First-principles data

r2SCAN meta-GGA gives SnSrO$_2$ (P4mm, No. 99) (using the BaSnO$_2$ cell parameters) a calculated electronic band gap of 1.5 eV.

DFT (PBE) predicts that HfN (P6$_3$/mmc, No. 194) has a DOS within ~0.2 eV of E$_F$ of 0.260 states/eV per atom.

r²SCAN+SOC gives a nanosheet of ordered WSe$_{1.5}$Te$_{0.5}$ (biaxial strain ε$_∥$ = +1.6%) a hole conductivity effective mass (directional harmonic mean) of 0.305 mₑ, a ΔE vs. the undeformed cell of 6.886 meV/atom and an average in-plane stress (tensile positive) of 2.099 N/m.

DFT (PBE) predicts that TiSiO$_4$ (C2, No. 5) (biaxial ε$_∥$ = +1.5%, (100) plane) has a largest Ti–ligand distance in the first coordination shell of 1.828 angstrom.

DFT (PBEsol) gives PdCoRuSi$_6$ (I4mm, No. 107) a formation energy from the elements of -0.4 eV/atom.

PET-OMAD-S (machine-learned potential) gives AlGaAsSb (P3m1, No. 156) (under uniaxial strain of -0.8% in the [0001] direction) (remark: without LO-TO splitting) a maximum zone-center phonon frequency (no LO-TO splitting) of 320 cm^-1.

WC gives FePt (Pm-3m, No. 221) (remark: not the ground state) a V/N of 14 Å³/atom. Experimentally, FePt (P4/mmm) has a volume of 13.80 Å³/atom (diffraction).

DFT (PBEsol) gives PdCo (P-6m2, No. 187) a formation energy from the elements of 0.1 eV/atom.

r²SCAN+rVV10 gives a nanosheet of SnMoS$_2$Te$_2$ (using the MoReS$_2$Te$_2$ cell parameters) a DOS within ~0.2 eV of E$_F$ of 0.400 states/eV per atom.

DFT (PBEsol) gives pre-perovskite PbTiO3 (I4/m) a V/N of 14 Å³/atom. Experimentally, PbTiO3 (I4/m) has a volume of 14.65 Å³/atom (293 K, diffraction).

PBE+D4 gives CdAgMg$_2$ (Fm-3m, No. 225) (under uniaxial strain of +1% in the [111] direction) a DOS within ~0.2 eV of E$_F$ of 0.275 states/eV per atom and a mean Fermi velocity ⟨v$_F$⟩ of 12.62 10⁵ m/s.

DFT-LDA gives MgGeO$_3$ (I4/mcm, No. 140) (at p = 7.5 GPa) an effective mass of electrons of 0.33 mₑ.

MACE-MPA-0 (machine-learned potential) gives NiCoFe$_2$ (P2/m, No. 10) a polycrystalline shear modulus in the Voigt-Reuss-Hill approximation of 50.61 GPa, a VRH Young's modulus of 137.2 GPa, a Hill-averaged Poisson ratio of 0.355, a speed of sound (longitudinal, polycrystalline) of 5.211 km/s, a shear sound speed (polycrystalline) of 2.469 km/s and a Debye temperature Θ$_D$ from the average sound velocity of 366.8 K.

DFT (PBEsol) predicts that MgCuAl<sub>4</sub>O<sub>8</sub> (F-43m) (uniaxial strain ε = -2% along [001]) has a net magnetic moment μ of 0.1 μ_B/atom.

SevenNet-0+D3(BJ) (machine-learned potential) predicts that AuAlF4 (Cmmm) has a lowest q = 0 optical phonon frequency ν$_{opt}$ (minus sign if imaginary) of -81.00 cm^-1.

r2SCAN meta-GGA gives Cu$_2$Ir$_2$MoW$_3$ (Pm, No. 6) (biaxial ε$_∥$ = +3%, (010) plane) a DOS within ~0.2 eV of E$_F$ of 0.746 states/eV per atom, a ΔE vs. the undeformed cell of 39.22 meV/atom and a ⟨σ$_∥$⟩ (tension positive) of 13.33 GPa.

rigid-ion Morse (force field) gives SnTiBa$_2$O$_6$ (P4/mmm, No. 123) (biaxial ε$_∥$ = +3%, (110) plane) a V/N of 14 Å³/atom.

AM05 gives MnFeAl2Sn2 (P-4m2) (-1.2% biaxial strain in the (001) plane) a DOS within ~0.2 eV of E$_F$ of 0.774 states/eV per atom, a spin polarization P close to the Fermi level of -58.70 %, a largest on-site spin moment of 1.878 μB, a ΔE vs. the undeformed cell of 3.274 meV/atom and a ⟨σ$_∥$⟩ (tension positive) of -2.733 GPa.

PBE+D3(BJ) predicts that WNbSe$_2$Te$_2$ (P3m1, No. 156) has a V/N of 22 Å³/atom.

GFN1-xTB (tight binding) gives zinc-blende Si$_{0.5}$Ge$_{0.5}$ (F-43m, No. 216) a polycrystalline shear modulus in the Voigt-Reuss-Hill approximation of 39.00 GPa, a VRH Young's modulus of 99.98 GPa, a C$_{11}$ of 114.3 GPa, a C$_{12}$ of 57.39 GPa and a C$_{44}$ of 48.16 GPa.

DFT-LDA gives CdAg (Pm-3m) (on the lattice of MgAg) a calculated electronic band gap of 0.0 eV. In the lab, unstrained CdAg (Pm-3m) shows a band gap of 0 eV (metallic, no gap).

PET-OMAD-S+D3(BJ) (machine-learned potential) predicts that AlGaInP$_3$ (P3m1, No. 156) ((0001) plane strained biaxially by +2%, remaining dimensions unchanged) has a ΔE vs. the undeformed cell of 9.606 meV/atom and a ⟨σ$_∥$⟩ (tension positive) of 3.471 GPa.

r²SCAN+D3(BJ) gives InSc$_2$YN$_4$ (I-4m2, No. 119) (biaxial ε$_∥$ = +1.5%, (001) plane) a V/N of 13 Å³/atom.

MACE-MPA-0 (machine-learned potential) predicts that HfWO$_4$ (Cmmm, No. 65) (remark: doubtful: it relaxed to a cell whose proportions differ from the given one's by over 8%) has a lowest q = 0 optical phonon frequency ν$_{opt}$ (minus sign if imaginary) of -186.3 cm^-1.

DFT (PBEsol) gives Fe2CoNiB2 (Pma2) a DOS within ~0.4 eV of E$_F$ of 0.916 states/eV per atom, a spin polarization P close to the Fermi level of -27.90 % and a largest on-site spin moment of 1.709 μB.

PW91 gives Sc5InN6 (P2/m) an effective mass of electrons of 0.29 mₑ.

WC predicts that ordered Ge$_{0.25}$Si$_{0.75}$O$_2$ (C2, No. 5) ((001) plane strained biaxially by +1.6%, remaining dimensions unchanged) has an effective mass of electrons of 0.69 mₑ.

DFT (PBE) gives NbTl$_3$Se$_4$ (I-43m, No. 217) (using the Tl$_3$VSe$_4$ cell parameters) a calculated minimum direct band gap of 1.976 eV.

r2SCAN meta-GGA predicts that TiAlPbLaO$_6$ (F-43m, No. 216) has an effective mass of electrons of 1.51 mₑ.

LDA (VWN) gives fcc LaH$_3$ (under uniaxial strain of +0.5% in the [110] direction) a calculated electronic band gap of 0.0 eV. As measured, unstrained LaH3 (Fm-3m) has an optical gap of 1.87 eV.

PET-MAD-S 1.6 (machine-learned potential) predicts that PbAg$_2$Li (Fm-3m, No. 225) (remark: without LO-TO splitting) has a maximum zone-center phonon frequency (no LO-TO splitting) of 227 cm^-1.

DFT (PBEsol) gives InBSF$_4$ (F-43m, No. 216) (using the InBSeF$_4$ cell parameters) (remark: doubtful) a DOS within ~0.2 eV of E$_F$ of 0.101 states/eV per atom.